Simulation summary

According to DFT-PBEsol, the neutral Pt vacancy (VPt) (10-fold site) in LaPt4Zn6 (space group P-6m2, No. 187) (33-atom supercell) has a density of states within about 0.4 eV of the Fermi level of 0.377 states/eV per atom.

According to DFT-PBEsol, the neutral Ga vacancy (VGa) in Ni2GaGeO6 (space group R3, No. 146) (relative to the pure elements, supercell of 40 atoms) has a defect formation energy of 4.45 eV.

According to DFT-r2SCAN, Mg2Pd2Pt4B (space group I4/mmm, No. 139) has a volume of 14.6 Å³/atom.

At the DFT-HSE06 level, a sheet of NiO2 shows a calculated widest gap near the Fermi level of 3.215 eV and a calculated gap between filled and empty levels of 3.215 eV.

At the PBEsol+DMFT level, the neutral W vacancy (VW) (site 2 of 2) in NbW2S3Se3 (space group P3m1, No. 156) (36-atom supercell) shows a largest lasting moment of a d shell in the paramagnet of 0.204 μB and a largest instantaneous moment of a d shell of 1.697 μB.

According to DFT-r2SCAN, the (101) surface of Ti5Mn4Fe (space group P4/mmm) (8.6 Å film) (remark: doubtful) has a net moment of 0.61 μB/atom.

According to vdW-DF2, La2SeF2Cl2 (space group R-3m, No. 166) has a calculated band gap of 2.35 eV.

According to GAM, a (11-20) slab of TaRuGe (space group P-6m2, No. 187) (slab thickness = 10.6 Å) has a work function of 4.35 eV.

According to r²SCAN+SOC, Rh3Si (space group I4/mcm, No. 140) has a volume of 13.3 Å³/atom.

According to DFT-HSE06, a (100) slab of SrIr2Si2 (space group P4/nmm, No. 129) (slab thickness = 6.2 Å) (remark: doubtful: it includes the strain energy of another functional's geometry) has a surface energy of 1.38 J/m2.

At the DFT-HSE06 level, a (110) slab of ScPt2In (space group P4/mmm, No. 123) (slab thickness = 21.9 Å) (remark: doubtful: it includes the strain energy of another functional's geometry) shows a surface energy of 0.98 J/m2.

At the DFT-r2SCAN level, Te replacing Se (TeSe) in Cu2PSe4 (space group I-42m, No. 121) (substitution level 1/20) shows a density of states within about 0.4 eV of the Fermi level of 0.637 states/eV per atom.

According to DFT-r2SCAN, a (010) slab of LaTaN2O (space group Pbcm, No. 57) (slab thickness = 8.4 Å) has a calculated smallest direct gap of 2.245 eV. Measurements on bulk LaTaN2O (alloy, Imma) find a band gap of 2.0 eV (optical measurement).

At the DFT-r2SCAN level, vanadium replacing Cr in K2BaCr2O8 (space group R-3m, No. 166) (substitution level 1/4) shows a lattice constant a of 5.730 Å, a lattice constant c of 21.61 Å, a mean distance from the doped site to its 4 nearest neighbours of 1.712 Å and a change in volume per atom of 1.015 %.

According to SG4, W replacing Nb (WNb) in NbNi5 (space group F-43m, No. 216) (substitution level 1/4) has a density of states within about 0.4 eV of the Fermi level of 0.898 states/eV per atom.

At the SevenNet-0 (machine-learned potential) level, In replacing Al (InAl) in Pd2Au2Al (space group I4/mmm, No. 139) (substitution level 1/5) (remark: doubtful: it relaxed to a cell whose proportions differ from the given one's by over 8%) shows a substitution energy of 1.38 eV.

At the BLYP level, neutral H in an interstitial position (H_i) in Zr6AuBi2 (space group P31m, No. 157) (relative to the pure elements, supercell of 27 atoms) (remark: doubtful: it includes the strain energy of another functional's geometry) shows a defect formation energy of -0.57 eV.

According to revTPSS, VB3 (space group C2/m, No. 12) has a calculated band gap of 0.00 eV.

According to DFT-HSE06, Ru replacing Al (RuAl) in ZnAl2O4 spinel (substitution level 1/8) has a lattice constant a of 8.141 Å, a mean distance from the doped site to its 6 nearest neighbours of 2.041 Å and a change in volume per atom of 2.241 %.

At the DFT-PBEsol level, Hf3W3C4Si2 (space group P3m1, No. 156) shows an energy of formation of -0.45 eV/atom.

At the DFT-r2SCAN level, a (110) slab of IrAu8 (space group I4/mmm, No. 139) (slab thickness = 6.1 Å) shows a surface energy of 1.12 J/m2.

At the r²SCANh level, a neutral native vanadium interstitial in RbVP2S7 (space group C2, No. 5) (33-atom supercell) shows a calculated widest gap near the Fermi level of 1.614 eV, a calculated gap between filled and empty levels of 1.614 eV, a net spin moment of the cell of 5 μB and a largest spin moment on one atom of 1.824 μB.

At the HSEsol level, a (10-11) slab of HfCu2 (space group P6/mmm, No. 191) (slab thickness = 15.6 Å) shows a work function of 4.19 eV.

According to HISS, Sc3Hf2N4 (space group C2/m, No. 12) has a density of states within about 0.2 eV of the Fermi level of 0.233 states/eV per atom.

At the DFT-PBEsol level, vanadium replacing Mo (site 3 of 3) in a sheet of W2Mo3S2Se8 (substitution level 1/6) shows a lattice constant a of 3.243 Å, a lattice constant b of 28.04 Å, a height between the outermost atoms of 3.547 Å, a mean distance from the doped site to its 6 nearest neighbours of 2.446 Å and a change in area per atom of -0.053 %.

At the DFT-r2SCAN level, a thin film exposing the (10-10) face of AuPd2InSn2 (around 12 Å in thickness, indices relative to the ordered structure's axes) shows a density of states within about 0.2 eV of the Fermi level of 0.357 states/eV per atom.

According to r²SCAN+rVV10, the (100) surface of YCuBC (space group P4/nmm) (8.9 Å film) has a density of states within about 0.2 eV of the Fermi level of 0.343 states/eV per atom.

At the DFT (LDA) level, a (100) slab of ZrNb2N (space group P4/nmm, No. 129) (slab thickness = 4.9 Å) shows a density of states within about 0.2 eV of the Fermi level of 0.789 states/eV per atom.

At the HSE12s level, a (11-20) slab of ZrNbRuC (space group P-6m2, No. 187) (slab thickness = 6.2 Å) shows a density of states within about 0.2 eV of the Fermi level of 0.445 states/eV per atom.

According to MACE-MPA-0 (machine-learned potential), Pd3Si4 (space group C2/m, No. 12) has a volume of 16.0 Å³/atom.

At the DFT-PBEsol level, a neutral Zr interstitial in Hf3ZrO8 (space group Pmm2) (24-atom cell, from the pure elements) shows a defect formation energy of 3.19 eV.

According to r²SCAN+D3(BJ), Hf2Te3Se (space group Pm, No. 6) has a density of 7.604 g/cm³, a mean distance to the nearest neighbour of 2.769 Å, a lattice constant a of 6.772 Å, a lattice constant b of 3.912 Å, a lattice constant c of 20.37 Å and a β of the conventional cell of 96.25 °.